When PdPtSe4 (Pca21) is calculated with DFT (PBEsol), the V/N is 19.3 Å3/atom.
When MnCoTiSi2 (I-4m2) is calculated with MACE-MPA-0 (machine-learned potential), the V/N is 13.4 Å3/atom.
We ran DFT (PBEsol) on Al2Au2Sn (P3m1) and found that its V/N is 20.6 Å3/atom.
When InB4P3As2 (R3m) is calculated with r²SCAN+rVV10, the V/N is 14.8 Å3/atom.
When WCoNi6 (P4/mmm) is calculated with DFT (PBEsol), the V/N is 11.0 Å3/atom.
When Sr2FeTaO6 (P4/mmm) (+1% biaxial strain in the (001) plane) is calculated with DFT (r2SCAN), the V/N is 12.9 Å3/atom. In experiments on unstrained Sr2FeTaO6 (P21/c), the volume is 12.57 Å³/atom (diffraction).
When Ga2B2As3Sb (P3m1) is calculated with DFT (r2SCAN), the V/N is 19.3 Å3/atom.
When Rb2SnPbAsBi (P3m1) (P3m1 order with 50% unlike pairs) is calculated with hybrid DFT (HSE06), the V/N is 38.4 Å3/atom.
We ran DFT (PBEsol) on Na2ScCrSe4 (P2/m) (spins parallel) and found that its V/N is 21.3 Å3/atom.
When Sr2HfPtO6 (C2/m) is calculated with MACE-MPA-0 (machine-learned potential), the V/N is 13.3 Å3/atom.
When K3GaH2F4 (C2/m) is calculated with DFT (PBEsol), the V/N is 15.8 Å3/atom.
We ran r²SCAN+rVV10 on C5H4N2O3Te2 (P-1) (at 2 GPa) and found that its V/N is 11.8 Å3/atom.
We ran hybrid DFT (HSE06) on NbO2 (Fm-3m) and found that its V/N is 10.1 Å3/atom. When NbO2 (I41/a) is measured, the volume is 11.72 Å³/atom (diffraction).
We ran HSE06+D3 on GeHF3 (P63) (at 8 GPa) and found that its V/N is 10.5 Å3/atom.
When LiP3O8 (C2/m) is calculated with DFT (r2SCAN), the V/N is 11.1 Å3/atom.
When C20H20F6O4PS12 (P-1) (-0.75% uniaxial strain along [010]) is calculated with rVV10, the V/N is 11.7 Å3/atom. In the lab, unstrained C20H20F6O4PS12 (P-1) shows a volume of 12.20 Å³/atom (293 K, diffraction).
When Ta2MnPd9 (P4/mmm) is calculated with DFT (r2SCAN), the V/N is 15.1 Å3/atom.
When rock-salt ZrN is calculated with MS2, the V/N is 12.0 Å3/atom. Measurements on ZrN (Fm-3m) find a volume of 11.99 Å³/atom (diffraction).
When BaPt2B2 (I4/mmm) is calculated with DFT (PBEsol), the V/N is 17.3 Å3/atom.
When Fe6CSi2 (P-62m) (no spin) is calculated with DFT (PBEsol), the V/N is 9.7 Å3/atom.
When MnRu5Sn6 (C2/m) is calculated with SevenNet-l3i5 (machine-learned potential), the V/N is 19.8 Å3/atom.
We ran DFT (PBEsol) on Bi12HfO20 (I23) (+3.6% biaxial strain in the (001) plane) and found that its V/N is 16.9 Å3/atom.
We ran SCAN+rVV10 on D03-ordered Fe3Al (+1% biaxial strain in the (111) plane) (remark: doubtful) and found that its V/N is 12.0 Å3/atom.
When C2N2Se (Cmce) (at 4 GPa) is calculated with SCAN+rVV10, the V/N is 16.3 Å3/atom. As measured, C2N2Se (Pbca) at ambient pressure has a volume of 20.38 Å³/atom (diffraction).